HSE06 hybrid DFT gives SnGeSi₈ [Imm2, orthorhombic] (uniaxial [001] strain of +2%) a lattice constant a of 3.909 Å, a lattice constant b of 3.909 Å, a lattice constant c of 28.48 Å, a density of 3.175 g/cm³, a mean distance to the nearest neighbour of 2.397 Å and a shortest distance from Ge to its first shell of neighbours of 2.414 Å. GGA-PBEsol predicts that V₃FeCo₄ [I4/mmm, tetragonal] has a lattice constant a of 3.535 Å, a lattice constant c of 13.95 Å, a density of 8.469 g/cm³, a mean distance to the nearest neighbour of 2.458 Å, a shortest distance from Co to its first shell of neighbours of 2.449 Å and a longest distance from Co to its first shell of neighbours of 2.549 Å. r²SCAN+rVV10 predicts that ScGe₂BiTe₅ [P3m1, trigonal] has a lattice constant a of 4.232 Å, a lattice constant c of 17.21 Å, a density of 6.453 g/cm³ and a mean distance to the nearest neighbour of 2.943 Å. GGA-PBEsol predicts that CoFe₇B₄ [Amm2, orthorhombic] (P = 6 GPa) has a lattice constant a of 6.979 Å, a lattice constant b of 4.114 Å, a lattice constant c of 7.011 Å, a density of 8.135 g/cm³, a mean distance to the nearest neighbour of 2.088 Å and a shortest distance from Fe to its first shell of neighbours of 2.111 Å. r2SCAN meta-GGA predicts that Y2Pt [Pnma] (+1% biaxial strain in the (100) plane) has a lattice constant a of 7.082 Å, a lattice constant b of 4.838 Å, a lattice constant c of 8.909 Å, a density of 8.114 g/cm³, a mean distance to the nearest neighbour of 2.830 Å and a shortest distance from Y to its first shell of neighbours of 2.819 Å. HSE06 hybrid DFT gives Li₃TaO₄ [Pmn2₁, orthorhombic] a lattice constant a of 6.510 Å, a lattice constant b of 5.608 Å, a lattice constant c of 4.947 Å, a density of 4.886 g/cm³, a mean distance to the nearest neighbour of 1.894 Å and a shortest distance from Ta to its first shell of neighbours of 1.855 Å. r2SCAN meta-GGA gives TaMoSi2C4 [P3m1] (at 6 GPa) a lattice constant a of 3.120 Å, a lattice constant c of 10.95 Å, a density of 6.852 g/cm³, a mean distance to the nearest neighbour of 1.935 Å, a shortest distance from Mo to its first shell of neighbours of 2.007 Å and a longest distance from Mo to its first shell of neighbours of 2.110 Å. HSE06 hybrid DFT gives BaGa₄O₇ [Pmn2₁, orthorhombic] (biaxially strained by -0.5% in the (001) plane) a lattice constant a of 13.20 Å, a lattice constant b of 5.278 Å, a lattice constant c of 5.061 Å, a density of 4.976 g/cm³, a mean distance to the nearest neighbour of 1.884 Å and a shortest distance from O to its first shell of neighbours of 1.807 Å. r²SCAN+D3(BJ) predicts that HfNbPtS₆ [P3m1, trigonal] (uniaxial [11-20] strain of +1%) has a lattice constant a of 3.516 Å, a lattice constant c of 16.92 Å, a density of 6.005 g/cm³, a mean distance to the nearest neighbour of 2.462 Å, a shortest distance from Hf to its first shell of neighbours of 2.509 Å and a longest distance from Hf to its first shell of neighbours of 2.517 Å. GGA-PBEsol predicts that Ti₂Mn₂Ir₂AlGe [P-4m2, tetragonal] has a lattice constant a of 4.205 Å, a lattice constant c of 5.945 Å, a density of 10.89 g/cm³ and a mean distance to the nearest neighbour of 2.566 Å. HSE06 hybrid DFT predicts that Cd₂Hg₂ZnSe₅ [I-4m2, tetragonal] (uniaxial [001] strain of +2%) has a lattice constant a of 4.245 Å, a lattice constant c of 31.15 Å, a density of 6.426 g/cm³, a mean distance to the nearest neighbour of 2.617 Å, a shortest distance from Zn to its first shell of neighbours of 2.510 Å and a longest distance from Zn to its first shell of neighbours of 2.510 Å. r²SCAN+rVV10 predicts that ZnS [Cmcm] has a lattice constant a of 3.461 Å, a lattice constant b of 12.19 Å, a lattice constant c of 3.480 Å, a density of 4.406 g/cm³ and a mean distance to the nearest neighbour of 2.418 Å. When ZnS (phase not stated) is measured, the density is 4100 kg/m³ (Ag-activated scintillator). r2SCAN meta-GGA gives TiNbMoCu [Pmmm] (+0.5% biaxial strain in the (001) plane) a lattice constant a of 3.250 Å, a lattice constant b of 5.996 Å, a lattice constant c of 12.80 Å, a density of 7.997 g/cm³, a mean distance to the nearest neighbour of 2.714 Å and a shortest distance from Ti to its first shell of neighbours of 2.686 Å. HSE06 hybrid DFT predicts that 36H-SiC [P3m1, trigonal] (biaxially strained by -1.5% in the (0001) plane) has a lattice constant a of 3.028 Å, a lattice constant c of 90.75 Å, a density of 3.327 g/cm³, a mean distance to the nearest neighbour of 1.861 Å, a shortest distance from Si to its first shell of neighbours of 1.860 Å and a longest distance from Si to its first shell of neighbours of 1.886 Å. Experiment gives unstrained SiC (P3m1) a = 3.078, c = 90.65 Å (diffraction). Experiment gives unstrained SiC (phase not stated) a density of 3.2 g/cm³ (fibre). r²SCAN+D3(BJ) predicts that C10H12O8 [P-1] (at 1.5 GPa) has a lattice constant a of 4.728 Å, a lattice constant b of 6.951 Å, a lattice constant c of 8.408 Å, a density of 1.672 g/cm³, a mean distance to the nearest neighbour of 1.166 Å and a shortest distance from C to its first shell of neighbours of 1.081 Å. r2SCAN meta-GGA gives Mn2IrCo2PdGa2 [P-4m2] (at 8 GPa) a lattice constant a of 4.151 Å, a lattice constant c of 5.830 Å, a density of 11.01 g/cm³, a mean distance to the nearest neighbour of 2.531 Å, a shortest distance from Ga to its first shell of neighbours of 2.535 Å and a longest distance from Ga to its first shell of neighbours of 2.537 Å. r²SCAN+D3(BJ) predicts that InGaSTe [R3m, rhombohedral] has a lattice constant a of 3.985 Å, a lattice constant c of 24.83 Å, a density of 5.021 g/cm³ and a mean distance to the nearest neighbour of 2.588 Å. r2SCAN meta-GGA predicts that Sc₂PdAu [P4/mmm, tetragonal] (remark: doubtful: the k-mesh, or the interpolation on it, may be too coarse) has a lattice constant a of 3.322 Å and a lattice constant c of 27.14 Å. r2SCAN meta-GGA predicts that Ca₂Nb₂O₇ [C2/m, monoclinic] (biaxially strained by -2% in the (001) plane) has a lattice constant a of 6.664 Å, a lattice constant b of 9.471 Å, a lattice constant c of 5.606 Å, a density of 3.607 g/cm³, a mean distance to the nearest neighbour of 1.934 Å and a shortest distance from O to its first shell of neighbours of 1.831 Å. Experiment gives unstrained Ca2Nb2O7 (phase not stated) a density of 4.496 g/cm³ (from XRD lattice parameters). r2SCAN meta-GGA predicts that HfWMn4 [F-43m] has a lattice constant a of 6.763 Å, a density of 12.50 g/cm³, a mean distance to the nearest neighbour of 2.518 Å, a shortest distance from Hf to its first shell of neighbours of 2.802 Å and a longest distance from Hf to its first shell of neighbours of 2.929 Å. GGA-PBEsol gives FeCoSi [Pnma, orthorhombic] (P = 10 GPa) a lattice constant a of 4.756 Å, a lattice constant b of 3.635 Å, a lattice constant c of 6.906 Å, a density of 7.947 g/cm³, a mean distance to the nearest neighbour of 2.260 Å and a shortest distance from Si to its first shell of neighbours of 2.248 Å. As measured, FeCoSi (Pnma) has a = 4.942, b = 3.776, c = 7.172 Å (powder, Guinier X-ray diffraction, on the paper's own axes). r2SCAN meta-GGA gives BaHgAsF [P4/nmm, tetragonal] (P = 3 GPa) a lattice constant a of 4.436 Å, a density of 8.089 g/cm³, a mean distance to the nearest neighbour of 2.711 Å, a shortest distance from Ba to its first shell of neighbours of 2.627 Å, a longest distance from Ba to its first shell of neighbours of 2.627 Å and a change in volume of -5.327 %. r2SCAN meta-GGA predicts that Y₂Ni₄AlGe₃ [P-4m2, tetragonal] has a lattice constant a of 3.996 Å, a lattice constant c of 9.860 Å, a density of 6.934 g/cm³, a mean distance to the nearest neighbour of 2.496 Å, a shortest distance from Y to its first shell of neighbours of 3.055 Å and a longest distance from Y to its first shell of neighbours of 3.192 Å. r2SCAN meta-GGA predicts that MoGe₂ [P6₂22, hexagonal] (biaxially strained by -0.75% in the (0001) plane) has a lattice constant a of 4.770 Å, a lattice constant c of 6.797 Å, a density of 8.973 g/cm³, a mean distance to the nearest neighbour of 2.651 Å, a shortest distance from Mo to its first shell of neighbours of 2.652 Å and a longest distance from Mo to its first shell of neighbours of 2.756 Å. Measurements on unstrained MoGe2 (β, MoSi2 type, I4/mmm) find a density of 8.91 g/cm³ (X-ray). HSE06 hybrid DFT predicts that Ca₈BiSbTe₄Br₂ [C222, orthorhombic] has a lattice constant a of 9.013 Å, a lattice constant b of 12.66 Å, a lattice constant c of 9.029 Å, a density of 4.261 g/cm³ and a mean distance to the nearest neighbour of 3.132 Å. r2SCAN meta-GGA gives ZrPd₂NiGe₂ [P-4m2, tetragonal] a lattice constant a of 3.820 Å, a lattice constant c of 6.702 Å, a density of 8.625 g/cm³ and a mean distance to the nearest neighbour of 2.596 Å. HSE06 hybrid DFT gives Ba₃ZnP₂O [P4/mmm, tetragonal] (P = 4.5 GPa) a lattice constant a of 4.394 Å, a lattice constant c of 10.29 Å, a density of 4.644 g/cm³, a mean distance to the nearest neighbour of 2.463 Å, a shortest distance from P to its first shell of neighbours of 2.164 Å and a longest distance from P to its first shell of neighbours of 2.164 Å. r²SCAN+rVV10 predicts that C6H12O6Re2S2 [P-1] (at 4 GPa) has a lattice constant a of 5.710 Å, a lattice constant b of 6.915 Å, a lattice constant c of 7.338 Å, a density of 3.927 g/cm³, a mean distance to the nearest neighbour of 1.294 Å and a shortest distance from C to its first shell of neighbours of 1.083 Å. In the lab, C6H12O6Re2S2 (P-1) shows a = 6.044, b = 7.345, c = 7.84 Å (single crystal, 173 K, single-crystal X-ray diffraction, on the paper's own axes). r2SCAN meta-GGA gives CsCl-type LaIn [Pm-3m] a lattice constant a of 3.957 Å, a density of 6.801 g/cm³ and a mean distance to the nearest neighbour of 3.427 Å. In the lab, it shows a = 3.985 Å (CsCl type, 298 K). HSE06+D3 gives C₄H₁₆Cl₆N₂Pt [Immm, orthorhombic] (P = 8 GPa) a lattice constant a of 6.443 Å, a lattice constant b of 9.785 Å, a lattice constant c of 8.900 Å, a density of 2.959 g/cm³, a mean distance to the nearest neighbour of 1.358 Å and a shortest distance from C to its first shell of neighbours of 1.079 Å. r²SCAN+D3(BJ) predicts that Ti₃STe₅ [P3m1, trigonal] (biaxially strained by +1% in the (0001) plane) has a lattice constant a of 3.736 Å, a lattice constant c of 19.49 Å, a density of 5.734 g/cm³, a mean distance to the nearest neighbour of 2.693 Å, a shortest distance from Te to its first shell of neighbours of 2.755 Å and a longest distance from Te to its first shell of neighbours of 2.815 Å. HSE06+D3 predicts that C₆H₁₁AuCl₂S₃ [P2₁2₁2₁, orthorhombic] (uniaxial [001] strain of -1%) has a lattice constant a of 8.421 Å, a lattice constant b of 9.185 Å, a lattice constant c of 14.91 Å, a density of 2.575 g/cm³, a mean distance to the nearest neighbour of 1.336 Å and a shortest distance from H to its first shell of neighbours of 1.089 Å. In experiments on C6H11AuCl2S3 (P212121), a = 8.439, b = 9.087, c = 14.96 Å (173 K, diffraction, on the paper's own axes).